Calculated properties

When InAs (F-43m) is measured, the longitudinal speed of sound is 4.2 km/s, the transverse speed of sound is 2.35 km/s and the Debye temperature is 249 K (sphalerite, 0 K). Within PET-OMAD-S (machine-learned potential), zinc-blende InAs (F-43m) is found to have a longitudinal speed of sound in a polycrystal of 4.003 km/s, a transverse speed of sound in a polycrystal of 2.172 km/s and an elastic Debye temperature of 236.9 K.
As measured, InTe (Fm-3m) has a volume of 29.22 Å³/atom (diffraction). rock-salt InTe was studied in DFT (PBEsol), where its volume equals 29 Å³ per atom.
Experiment gives ILa (P63/mmc) a volume of 32.46 Å³/atom (diffraction). NiAs-type ILa was studied in MACE-MPA-0 (machine-learned potential), where its volume equals 33 Å³ per atom.
Within GW (G0W0@PBE), cubic antiperovskite IK₃O is found to have a calculated smallest direct gap of 2.276 eV.
RuTaTiW (F4̄3m, cubic) (same cell size and shape as TaWMoRu) was studied in DFT-LDA, where its density of states within about 0.2 eV of the Fermi level equals 0.557 states/eV per atom and its mean Fermi velocity equals 4.668 10⁵ m/s.
AlAsB₂P₂ (I4̄m2, tetragonal) was studied in WC, where its volume equals 15 Å³ per atom.
AlCo (P4/mmm, tetragonal) (same cell size and shape as TaAl) was studied in DFT (PBEsol), where its Drude plasma energy (along c) equals 5.790 eV, its resistivity times mean free path, ρλ (mean over directions) equals 7.827 10⁻¹⁶ Ω m², its resistivity times mean free path, ρλ (in the basal plane) equals 8.315 10⁻¹⁶ Ω m² and its resistivity times mean free path, ρλ (along c) equals 7.006 10⁻¹⁶ Ω m².
Experimentally, FK (Fm-3m) has a volume of 19.11 Å³/atom (diffraction). FK (Fm3̄m, cubic) was studied in DFT (PBEsol), where its volume equals 19 Å³ per atom.
MgAl2O4 spinel (Fd-3m) was studied in AM05, where its calculated band gap equals 5.3 eV.
Within DFT (r2SCAN), AlBaSi (P6̄m2, hexagonal) (same cell size and shape as BaAlGe) is found to have an elastic constant C13 of 19.48 GPa, an elastic constant C33 of 75.91 GPa, an elastic constant C44 of 36.17 GPa, a Drude plasma energy (mean over directions) of 3.352 eV, a Drude plasma energy (in the basal plane) of 3.771 eV and a Drude plasma energy (along c) of 2.296 eV.
Within DFT (r2SCAN), ordered Sc₀.₅In₀.₅N (P4/mmm, tetragonal) (superlattice with a 1 + 1 repeat) (remark: doubtful) is found to have a hole mass (harmonic mean over directions) of 0.534 m_e.
In the lab, AlNaSi (P4/nmm) shows a volume of 21.03 Å³/atom (diffraction). Within PET-OMAD-S (machine-learned potential), AlNaSi (P4/nmm, tetragonal) is found to have a volume of 21 Å³ per atom.
B1 SrTe ((110)-plane biaxial strain: +2.4%) was studied in DFT (PBE), where its hole mass (harmonic mean over directions) equals 0.354 m_e, its energy relative to the unstrained cell equals 8.178 meV/atom and its mean in-plane stress, positive in tension equals 1.421 GPa.
ordered Hf₀.₅Zr₀.₅N (P6̄m2, hexagonal) was studied in DFT (PBEsol), where its density of states within about 0.2 eV of the Fermi level equals 0.260 states/eV per atom, its shear modulus (Hill average) equals 163.9 GPa, its Young's modulus (Hill average) equals 409.4 GPa, its elastic constant C11 equals 523.8 GPa, its elastic constant C12 equals 150.5 GPa and its elastic constant C13 equals 134.3 GPa.
Within DFT (PBEsol), In₂Sn (Fm3̄m, cubic) is found to have a bulk modulus of 40 GPa.
Within DFT (PBEsol), C₂SiTa (P4̄m2, tetragonal) (remark: without LO-TO splitting) is found to have a highest zone-center phonon frequency of 714 cm⁻¹.